Calculated properties

[r²SCAN] Li3NiO2 (lithium nickel oxide) [#136]: crystal density = 2.890 g/cc, mean NN distance = 1.891 Å, unit cell dimension a = 4.932 Å, lattice parameter c = 5.268 Å, d_avg (Li site to first-shell neighbours) = 2.097 Å
[r²SCAN] GdInS2 [R-3m] (remark: without LO-TO splitting): highest phonon wavenumber at q = 0 (without LO–TO splitting) = 260 cm-1
[GGA-PBEsol] TaGe2 [P4/nmm]: density of states within about 0.2 eV of the Fermi energy = 0.373 states/eV per atom, Hill shear modulus = 105.2 GPa, modulus of elasticity (Hill average) = 258.2 GPa, total-energy difference E − E_P6222 = 106.4 meV per atom, Poisson's ratio (Voigt–Reuss–Hill average) = 0.228, longitudinal sound velocity vl (polycrystalline) = 5.246 km s⁻¹
[r²SCAN+D3(BJ)] MgGeN2 [R-3m]: hole effective mass (harmonic mean over directions) = 0.684 m0
[WC] Ti2W2AgCu5 [P4mm]: calculated E_gap = 0.00 eV
[r²SCAN] C10H4Cl2N2S [#2], at 3 GPa (remark: doubtful): hole effective mass (harmonic mean over directions) = 1.193 m0
[PET-MAD-S 1.6 (machine-learned potential)] Nb-Au-Ag compound NbAu6Ag [#12], -2.4% uniaxial strain along [001]: volume = 17.6 Å³ per atom
[GGA-PBEsol] Rb2HgSnSe4 (rubidium mercury tin selenide) [#121], on the lattice of K2HgSnSe4: me* = 0.35 m0
[GGA-PBEsol] Y-Au-Pd compound Y2AuPd3 [#99], +1.5% uniaxial strain along [100], other dimensions held (remark: doubtful): density of states within about 0.2 eV of the Fermi energy = 0.438 states/eV per atom
[GAM] TiSiP [P4/nmm]: density of states within about 0.2 eV of the Fermi energy = 0.362 states/eV per atom
[DFT-LDA] CsSbTe2 [R3m], +1.2% shear strain between [0001] and [11-20] (remark: doubtful): hole effective mass (harmonic mean over directions) = 1.382 m0
[r²SCAN+D3(BJ)] ordered Mo0.5W0.5S1.75Te0.25 [#156]: calculated E_gap = 0.39 eV
[r²SCAN] PdAuAl2 [Fm-3m]: density of states within about 0.4 eV of the Fermi energy = 0.201 states/eV per atom, total-energy difference E − E_P-3m1 = -96.77 meV per atom
[r²SCAN] ordered Hf0.5Zr0.5SnS4 [#12], +2.4% biaxial strain in the (001) plane: calculated min. direct gap = 0.520 eV
[optB88-vdW] Sb3Ga3N5As [#156]: calculated E_gap = 0.00 eV
[GGA-PBEsol] Sr-Fe-Hg-Ga compound SrFeHgGa2 [#123] (remark: not the ground state; doubtful): formation energy from the elements = -0.27 eV/atom
[rev-vdW-DF2] Mg2Ga2S5 [P-3m1]: volume = 20.2 Å³ per atom
[HSE] orthorhombic magnesium silicon nitride [#33], -0.8% uniaxial strain along [001]: unit cell dimension a = 5.266 Å, b = 6.461 Å, lattice parameter c = 4.938 Å, crystal density = 3.178 g/cc, mean NN distance = 1.817 Å, smallest first-neighbour distance of nitrogen = 1.727 Å; vs experiment: MgSiN2 (Pna21): a = 5.282, b = 6.459, c = 4.986 Å (293 K, powder XRD, on the paper's own axes); unstrained MgSiN2 (Pna21): density 3140 kg/m³ (ceramic, 300 K)
[PBEsol+DMFT] V2PSe2 [#166], on the lattice of Ti2PSe2: largest persistent d-electron local moment in the paramagnet = 0.587 μ_B, highest instantaneous on-site magnetic moment of the d electrons = 1.953 μ_B, effective mass enhancement = 1.567
[TPSSh] Ba5As2OSe [#123]: onset of the high-absorption region (α ≥ 10/μm) = 2.025 eV, power reflection coefficient at 589 nm = 29.19 %, refractive index at 589 nm = 3.229, Im(ñ) at 589 nm = 0.596, refractive index at 193 nm = 1.574, Im(ñ) at 193 nm = 1.346
[GGA-PBEsol] Fe5Pt4Pd [Pmmm]: density of states within about 0.2 eV of the Fermi energy = 0.641 states/eV per atom, spin polarisation near the Fermi level = -39.76 %, maximum spin magnetic moment on a single atom = 2.873 μ_B
[r²SCAN+D4] C20H10N2 [#2]: me* = 3.00 m0
[HSE] TiVO4 [Pmmm]: maximum spin magnetic moment on a single atom = 1.046 μ_B
[GGA-PBEsol] Cu4AlInS6 [Cm], +1% uniaxial strain along [001]: calculated E_gap = 0.00 eV
[vdW-DF-C09] Zr-Rh-Ga compound ZrRhGa [#187]: formation energy from the elements = -0.74 eV/atom
[HSE06+D3(BJ)] C18H10Te4 [#2], at 1.5 GPa: volume = 11.5 Å³ per atom
[HSE] BiF3 [P63/mmc], at 7.5 GPa: volumetric strain = -5.157 %
[r²SCAN] Nb8Ag [I4/mmm]: volume = 18.0 Å³ per atom
[rVV10] C2H4N2S2 [#14] (remark: doubtful): hole effective mass (harmonic mean over directions) = 2.473 m0
[r²SCAN] ordered W0.5Mo0.5Ru [#123]: bulk modulus K = 312 GPa
[PET-OMat-S+D3(BJ) (machine-learned potential)] copper zinc tin sulphide [#31]: formation energy from the elements = -0.52 eV/atom; vs experiment: Cu2ZnSnS4 (I-4): formation enthalpy -467.6 kJ/mol
[HSE] InAl2N2Sb [Cm]: density of states within about 0.2 eV of the Fermi energy = 0.164 states/eV per atom